- YTiPdCu (space group F-43m): optB88-vdW E$_{form}$ -0.32 eV atom⁻¹
- Y$_{3}$GaSe$_{2}$ (space group Immm, orthorhombic), under biaxial strain of +2% in the (001) plane, other dimensions fixed: HSE03 near-Fermi-level density of states (DOS, window half-width ≈ 0.2 eV) 0.182 states/eV per atom, energy relative to the unstrained structure 9.734 meV per atom, average in-plane normal stress (+ tensile, − compressive) 3.050 GPa
- SnS$_{2}$ (space group Fd$\bar{3}$m, cubic), uniaxial [001] strain of -3.6%: PBEsol calculated band gap E$_{g}$ 0.88 eV; vs measured: unstrained SnS2 (CdI2 type, berndtite, P-3m1): band gap 2.2 eV
- SiSe$_{2}$ (space group P6$_{3}$mc, hexagonal): r2SCAN+rVV10 (remark: without LO-TO splitting) highest Γ-point phonon frequency 482 cm⁻¹; vs measured: SiSe2 (bulk chain structure of edge-sharing tetrahedra, Ibam): highest zone-centre phonon 515 cm⁻¹ (Raman)
- MgCd2Zn3Te6 (space group Pmm2): r2SCAN E$_{form}$ -0.63 eV atom⁻¹
- BaRaSr$_{4}$S$_{6}$ (space group C2/m, monoclinic): r2SCAN E$_{form}$ -2.43 eV atom⁻¹
- BaAs2Te4 (space group R-3m): HSE06 calculated band gap E$_{g}$ 0.60 eV
- NaCuGaBO$_{4}$ (space group I$\bar{4}$, tetragonal): r2SCAN ρ 4.779 g/cm^3, avg. NN distance r$_{NN}$ 1.714 Å, lattice parameter a 4.769 Å, c-axis length 7.060 Å, average distance from the Na site to its 4 nearest neighbors 2.315 Å
- RbGaGeBr$_{6}$ (space group P312, trigonal), constrained to the RbScGeBr$_{6}$ lattice: DD-RSH-CAM calculated direct gap E$_{g}$,dir 4.457 eV
- Cd$_{3}$Ga$_{3}$Te$_{2}$SeI$_{3}$ (space group P31m, trigonal): HSE06+D3 calculated direct gap E$_{g}$,dir 1.737 eV
- CoPtGe$_{2}$Si$_{2}$ (space group R$\bar{3}$m, rhombohedral): rev-vdW-DF2 V/N 15.5 Å^3/atom
- YSeF (space group P$\bar{6}$m2, hexagonal): PET-MAD-S 1.6 (machine-learned potential) V/N 18.3 Å^3/atom; vs measured: YSeF (Pnma): volume 21.28 Å³/atom (diffraction)
- wurtzite GaN (space group P6$_{3}$mc, hexagonal), shear strain of +2.25% between the [11$\bar{2}$0] and [1$\bar{1}$00] directions: PET-OMAD-S+D3(BJ) (machine-learned potential) average κ$_{L}$ at 300 K 220.1 W/m·K, κ$_{L}$ perpendicular to c at 300 K 222.3 W/m·K, κ$_{L}$ along the c axis at 300 K 215.8 W/m·K, directionally averaged lattice thermal conductivity at 300 K without isotope scattering 290.0 W/m·K; vs measured: GaN (P63mc): thermal conductivity 2 W/(cm K), or 200 W/(m K) (single crystal, 1e+18 carriers per cm³, in the basal plane, 298 K, n-type, laser flash); unstrained GaN (P63mc): thermal conductivity 200 W/(m K) (along c); unstrained GaN (wurtzite, P63mc): thermal conductivity 2.3 W/(cm K) (298 K)
- Sr$_{2}$CaSb$_{2}$ (space group Cmc2$_{1}$, orthorhombic): PBEsol bulk modulus K 23 GPa
- Sn$_{3}$Ge$_{3}$Se$_{4}$Te$_{2}$ (space group Cm, monoclinic): PBEsol Hill shear modulus 24.79 GPa, Young's modulus (Voigt–Reuss–Hill average) 61.80 GPa, Poisson's ratio (Voigt–Reuss–Hill average) 0.246, polycrystalline longitudinal sound velocity 3.458 km/s, S-wave velocity of the polycrystalline material 2.006 km/s, Debye temperature derived from elastic moduli 224.6 K
- Sn$_{2}$ZrS$_{3}$Te$_{3}$ (space group P3m1, trigonal): v2-sregTM near-Fermi-level density of states (DOS, window half-width ≈ 0.2 eV) 0.295 states/eV per atom